DFT results

Formula	Space group	System	Method	Result	experiment
HP1-silicon disulfide	-	-2.4% uniaxial strain parallel to [001]	r2SCAN+D3(BJ)	cell volume per atom 22.5 Å³/atom	unstrained SiS2 (I-42d): volume 21.34 Å³/atom (diffraction)
cassiterite (tin dioxide)	-	+1.6% axial strain along [110] at fixed cross-section	r2SCAN+rVV10	strain energy 3.953 meV per atom; uniaxial tensile stress (negative in compression) 6.451 GPa	-
Sr2CuP2O8	C2/m	-	PBEsol0	largest atomic spin magnetic moment 0.740 Bohr magnetons; median photon energy hν for optical transitions 15.35 eV	-
FeCo2Ga	Fm-3m	+0.8% (001) biaxial strain	GGA-PBEsol	density of states N(E) averaged over approximately E_F ± 0.2 eV 0.294 states/eV per atom; average Fermi velocity 5.806 10⁵ m/s; spin polarization near the Fermi level 48.07 %; largest atomic spin magnetic moment 2.726 Bohr magnetons; strain energy 0.925 meV per atom; average in-plane normal stress (+ tensile, − compressive) 1.877 GPa	-